{"compound": "hexagonal Zr₄AlN₃", "space_group": "P6₃/mmc, No. 194", "system": "at 7.5 GPa", "method": "PET-OMAD-S (machine-learned potential)", "mean atomic volume [Å3/atom]": 13.4}
{"compound": "Ag2IBr", "space_group": "P4/nmm", "method": "PBE", "calculated bandgap energy [eV]": 0.77}
{"compound": "tetragonal Hf₂ZrSiO₈", "space_group": "I-4m2, No. 119", "method": "PBEsol", "electron effective mass [mₑ]": 0.58}
{"compound": "monoclinic YNbO₄", "space_group": "P2₁/c, No. 14", "method": "PBEsol", "calculated minimum direct energy gap [eV]": 2.182, "experiment": "YNbO4 (C2/c): optical gap = 4.3 eV (luminescence excitation spectrum)"}
{"compound": "trigonal GaAlNP", "space_group": "P3m1, No. 156", "system": "[11-20] axis strained uniaxially by -1%", "method": "MACE-MPA-0+D3(BJ) (machine-learned potential)", "E_strained − E_unstrained [meV/atom]": 0.507, "applied uniaxial stress (σ > 0 for tension) [GPa]": -1.055}
{"compound": "orthorhombic Ag₂Co₂AlGaO₆", "space_group": "Pmm2, No. 25", "system": "under biaxial strain of +2.4% in the (001) plane", "method": "r2SCAN", "remark": "not the ground state", "average DOS within approximately ±0.4 eV of the Fermi level [states/eV per atom]": 0.197, "spin polarization near EF [%]": -85.43, "maximum atom-resolved spin moment [μ_B]": 2.484}
{"compound": "monoclinic ordered Mg₀.₂₅Zn₀.₇₅O", "space_group": "Cc, No. 9", "system": "under biaxial strain of -2% in the (001) plane", "method": "rigid-ion Morse (force field)", "E_strained − E_unstrained [meV/atom]": 4.070, "direction-averaged in-plane stress σip (positive for tension) [GPa]": -2.715}
{"compound": "cubic NiSb", "space_group": "Fm-3m, No. 225", "method": "PW91", "mean atomic volume [Å3/atom]": 18.2, "experiment": "NiSb (P63/mmc): volume = 17.22 Å³/atom (diffraction)"}
{"compound": "orthorhombic Ti₂VMoSi₈", "space_group": "C222, No. 21", "system": "[100]–[001] shear strain: +2.25%", "method": "PBEsol", "average DOS within approximately ±0.4 eV of the Fermi level [states/eV per atom]": 0.382}
{"compound": "Li5In4", "space_group": "P-3m1", "system": "+0.8% uniaxial strain along [11-20]", "method": "r2SCAN", "mean atomic volume [Å3/atom]": 19.3}
{"compound": "orthorhombic Fe₂CoNi₅", "space_group": "Pmmm, No. 47", "system": "-2.4% (100) biaxial strain, out-of-plane dimension fixed", "method": "WC", "net magnetization [μB/atom]": 1.28}
{"compound": "MoReTe₄", "system": "two-dimensional crystal", "method": "r2SCAN", "work function φ [eV]": 4.52}
{"compound": "cubic Sc₂Zr₂O₇", "space_group": "Fd-3m, No. 227", "method": "PBEsol", "G_VRH [GPa]": 81.87, "Hill-averaged Young's modulus [GPa]": 212.5, "second-order elastic constant C11 [GPa]": 332.9, "second-order elastic constant C12 [GPa]": 96.27, "second-order elastic constant C44 [GPa]": 63.76}
{"compound": "hexagonal SbTaAs₂Cl₂", "space_group": "P-6m2, No. 187", "method": "PET-OMat-S (machine-learned potential)", "remark": "doubtful: it includes the strain energy of another functional's geometry", "E_form [eV per atom]": -0.20}
{"compound": "VOBr", "system": "two-dimensional crystal", "method": "PBE", "cell parameter a [Å]": 3.441, "b lattice parameter [Å]": 3.796, "mean nearest-neighbor separation [Å]": 2.151, "z_max − z_min of the atomic positions [Å]": 5.446, "shortest center-to-vertex distance in the V coordination polyhedron [Å]": 1.966, "d_max from V to its first coordination shell [Å]": 2.125}
{"compound": "cubic LaAlO₃", "space_group": "Pm-3m, No. 221", "system": "[110] axis strained uniaxially by -1.5%", "method": "GW (G0W0@PBE)", "calculated bandgap energy [eV]": 4.61, "experiment": "unstrained LaAlO3 (R-3c): band gap = 5.6 eV (single crystal, optical measurement)"}
{"compound": "hexagonal ordered W₀.₅Mo₀.₅S₂", "space_group": "P-6m2, No. 187", "system": "uniaxially strained by +2% along [11-20], zero transverse strain", "method": "GW (G0W0@PBE)", "calculated bandgap energy [eV]": 1.23, "experiment": "unstrained W0.5Mo0.5S2 (alloy, P63/mmc): band gap = 1.4 eV (photoluminescence at ambient conditions)"}
{"compound": "hexagonal HfV", "space_group": "P-6m2, No. 187", "system": "at 20 GPa", "method": "LDA (VWN)", "calculated bandgap energy [eV]": 0.00}
{"compound": "In2GaAlO6", "space_group": "R3", "system": "+1.2% biaxial strain in the (0001) plane", "method": "SevenNet-l3i5 (machine-learned potential)", "mean atomic volume [Å3/atom]": 11.4}
{"compound": "KTlAl2F8", "space_group": "Cmmm", "method": "r2SCAN+D4", "calculated bandgap energy [eV]": 5.58}
{"compound": "ferroelectric LiTaO₃", "system": "under biaxial strain of +2.4% in the (0001) plane", "method": "SevenNet-l3i5+D3(BJ) (machine-learned potential)", "mean atomic volume [Å3/atom]": 11.0, "experiment": "unstrained LiTaO3 (R3c): volume = 10.57 Å³/atom (293 K, diffraction)"}
{"compound": "rhombohedral ScCdInO₄", "space_group": "R3m, No. 160", "method": "MACE-MPA-0+D3(BJ) (machine-learned potential)", "minimum optical phonon frequency ω_min at the Γ point (imaginary modes negative) [cm-1]": 54.75}
{"compound": "In2Ga2AlN5", "space_group": "Imm2", "method": "PBE", "orientationally averaged effective hole mass (harmonic average) [mₑ]": 0.287}
{"compound": "tetragonal Hg₂MgS₂Se", "space_group": "I-4m2, No. 119", "method": "HSE06", "calculated minimum direct energy gap [eV]": 1.169}
{"compound": "monoclinic BiP₄TaO₁₀", "space_group": "Pc, No. 7", "method": "PBE", "electron effective mass [mₑ]": 1.84}
{"compound": "GeSb2Se4", "system": "sheet, -2% uniaxial strain in its plane, at right angles to a shortest lattice vector", "method": "HSEsol", "calculated minimum direct energy gap [eV]": 0.614}
{"compound": "L12 MnZn3", "space_group": "Pm-3m", "system": "spins alternating (001) planes", "method": "PBE", "net magnetization [μB/atom]": 0.00}
{"compound": "CaZnO2", "space_group": "P-4m2", "system": "+1.5% biaxial strain in the (001) plane, other dimensions held", "method": "rigid-ion Morse (force field)", "remark": "doubtful: it relaxed to a cell whose proportions differ from the given one's by over 8%; without LO-TO splitting", "highest optical phonon frequency at Γ [cm-1]": 554}
{"compound": "trigonal Sr₂GeTe₃", "space_group": "P-3m1, No. 164", "method": "PBE", "electron effective mass [mₑ]": 0.22}
{"compound": "triclinic AlNbO₄", "space_group": "P-1, No. 2", "method": "PBEsol", "remark": "without LO-TO splitting", "highest optical phonon frequency at Γ [cm-1]": 960}
{"compound": "rhombohedral CdSnAs₂", "space_group": "R3m, No. 160", "method": "PBE+D3(BJ)", "average DOS within approximately ±0.2 eV of the Fermi level [states/eV per atom]": 0.178, "Fermi velocity averaged over the Fermi surface [10⁵ m/s]": 3.768}
{"compound": "rhombohedral AgCoO₂", "space_group": "R-3m, No. 166", "method": "PBEsol", "mean atomic volume [Å3/atom]": 10.7}